Simulation summary

At the r2SCAN+rVV10 level, MnCr2O4 (Fd-3m) shows a volume of 11 Å3/atom. Experimentally, it has a volume of 10.72 Å³/atom (diffraction).
According to RPBE, the (121) surface of Mn-Co compound MnCo4 (No. 87) has a RPBE-calculated hydrogen adsorption energy ΔE_H* of -0.51 eV, an OH adsorption energy (RPBE) of -0.34 eV and a DFT-RPBE adsorption energy of atomic hydrogen minus that of OH of -0.17 eV.
According to r²SCAN, a neutral C vacancy in HfTi2C3 (P-3m1) has a change in total cell magnetization due to one vacancy of 0.00 μB.
According to a search for surface states (r2SCAN), barium disilicate (BaSi2O5) (No. 64) (face: (0 0 1), atoms: as cut) has a calculated electronic gap of the surface of 0.00 eV.
At the the study of a defect (r2SCAN+rVV10, against HSE06's band edges) level, interstitial P in BiSb7Te12 (C2/m) shows a ΔHf of the defect at EF = E_VBM + Eg/2 in its most favorable growth limit of 1.77 eV and an energy to form the interstitial from its elemental reservoir at a mid-gap Fermi level of 1.77 eV.
At the r2SCAN+rVV10 level, the (001) surface of Li2Pb5Cl12 (C2/m) (remark: about 0.3 eV more on a face of like energy) shows an EA (semi-local DFT) of 3.18 eV and a semilocal IP of 6.48 eV.
At the r²SCAN level, the (210) surface of hafnium osmium antimonide Hf5OsSb2 (No. 140) shows an E_surf of 1.5 J m⁻².
At the r2SCAN+U+rVV10 level, 2H-barium nickelate (No. 194) shows a bulk modulus B of 104 GPa.